Calculated properties

Na2Y2V3O10 (I4/mmm); PBE+U; largest single-site spin moment (m_max) 1.000 μB
3C-SiC (F-43m), at 12 GPa; non-SCC DFTB (tight binding); average volume per atom 10 Å³ per atom; vs experiment: SiC (F-43m) at ambient pressure: volume = 10.35 Å³/atom (diffraction)
CsPbClBr2 (P4/mmm); LDA (remark: without LO-TO splitting); maximum zone-center phonon frequency (no LO-TO splitting) 175 cm-1
WMoSeSTe2 (P3m1); rev-vdW-DF2; average volume per atom 22 Å³ per atom